Calculated properties

## Rh₇Co (Fm3̄m)
TM results
remark: not the ground state
cell volume per atom: 13.5 Å³ per atom

## SnInNi₃Se₂ (R3̄m)
SG4 results
cell volume per atom: 16.4 Å³ per atom

## orthorhombic tridymite (SiO2) (C2221), at 4.5 GPa
Vashishta (force field) results
cell volume per atom: 12.2 Å³ per atom
expt.: SiO2 (C2221) at ambient pressure: volume 15.08 Å³/atom (diffraction)

## In₂GaZnAu₄Ba₂ (C222), +2% biaxial strain parallel to (001)
BEEF-vdW results
cell volume per atom: 26.8 Å³ per atom

## Ti3InN (Cmmm)
r2SCAN+D3(BJ) results
cell volume per atom: 15.0 Å³ per atom

## Ga₃InN₄ (R3m)
r2SCAN results
cell volume per atom: 12.4 Å³ per atom

## Cd₂SiTe₄ (I4̄2m)
MACE-MPA-0+D3(BJ) (machine-learned potential) results
cell volume per atom: 33.5 Å³ per atom

## Pd₂TaP₂ (P3̄m1)
SevenNet-0 (machine-learned potential) results
cell volume per atom: 15.8 Å³ per atom

## Au₄RhSc (C2/m)
TM results
cell volume per atom: 16.7 Å³ per atom

## PtIrW₂ (I4/mmm)
PBEsol results
cell volume per atom: 14.9 Å³ per atom

## Al₃InSb₄ (P4̄3m)
r2SCAN results
cell volume per atom: 30.8 Å³ per atom

## NiMo₂W (I4/mmm)
OFR2 results
cell volume per atom: 14.4 Å³ per atom

## Mg₂Sn₂S₃Se (Pmm2)
HSE06 results
cell volume per atom: 28.9 Å³ per atom

## NiTa (P4/mmm)
r2SCAN+rVV10 results
cell volume per atom: 13.9 Å³ per atom

## CuAgCdSnS4 (I-4)
PET-MAD-S 1.6 (machine-learned potential) results
cell volume per atom: 22.8 Å³ per atom

## Li₂RbCsSe₂ (P4mm)
SG4 results
cell volume per atom: 27.2 Å³ per atom

## LaPtIn3 (I4mm), -1% biaxial strain in the (001) plane
HSE06 results
cell volume per atom: 24.8 Å³ per atom

## Al₃CuTi₄ (P3m1)
SevenNet-l3i5 (machine-learned potential) results
cell volume per atom: 16.3 Å³ per atom

## RhZr₂Mg (P4mm)
PBEsol results
cell volume per atom: 19.2 Å³ per atom

## Ruddlesden-Popper Ba2SnO4 (I4/mmm), +3% uniaxial strain along [100]
rigid-ion Morse (force field) results
cell volume per atom: 16.6 Å³ per atom
expt.: unstrained Ba2SnO4 (I4/mmm): volume 16.17 Å³/atom (diffraction)

## MoP₂ (Cmc2₁), -1% biaxial strain parallel to (100)
r2SCAN results
cell volume per atom: 14.6 Å³ per atom

## SrAu2SiSSe3 (P1)
AM05 results
cell volume per atom: 25.5 Å³ per atom

## Cd2SnO4 (C2/m)
r2SCAN results
cell volume per atom: 13.3 Å³ per atom
expt.: Cd2SnO4 (Pbam): volume 12.51 Å³/atom (diffraction)

## GaInSc₃N₅ (R3m)
MS1 results
cell volume per atom: 11.4 Å³ per atom

## zinc-blende BP (F-43m), -1.2% biaxial strain in the (111) plane
GFN1-xTB (tight binding) results
cell volume per atom: 11.7 Å³ per atom
expt.: unstrained BP (F-43m): volume 11.77 Å³/atom (diffraction)

## ZnPt₂Rh (Cmmm), -3% biaxial strain parallel to (001)
PBEsol results
cell volume per atom: 13.7 Å³ per atom

## SnCu₂Au₂Sb (I4mm), -2% biaxial strain parallel to (001)
HSE06 results
cell volume per atom: 18.3 Å³ per atom

## RbSbTe2 (R3m)
HSE03 results
cell volume per atom: 37.5 Å³ per atom

## B1 ScN, +4.5% uniaxial strain parallel to [111]
PBEsol results
cell volume per atom: 11.5 Å³ per atom
expt.: unstrained ScN (Fm-3m): volume 10.94 Å³/atom (diffraction)

## GeTe₂ (Fdd2)
PBEsol results
cell volume per atom: 35.2 Å³ per atom

## Ga₆NP₅ (Pmm2)
r2SCAN results
cell volume per atom: 18.6 Å³ per atom

## La₂O₃ (R3̄)
r2SCAN results
cell volume per atom: 18.9 Å³ per atom
expt.: La2O3 (Ia-3): volume 18.62 Å³/atom (diffraction)